DFT results

Task: estimate the r2SCAN+rVV10 shifted to the HSE06 gap result for C6H22Cl4N2Sn (P-1).
Answer: long-wavelength refractive index 1.66, optical dielectric constant 2.77, 589 nm refractive index 1.69, optical anisotropy Δn in the long-wavelength limit 0.022, birefringence (λ = 589 nm) 0.023 and Abbe number V_d 43

When C2HN3 (Cmc21) is measured, the bulk modulus is 258 GPa (powder, synchrotron X-ray diffraction on decompression).
Task: estimate the r2SCAN result for C2HN3 (Cmc21).
Answer: hydrostatic pressure coefficient of the energy gap -2.2 meV/GPa, theoretical volume deformation potential of the band gap a_V 0.60 eV, theoretical V(∂E_g^dir/∂V) 1.69 eV and inverse volume compressibility 273 GPa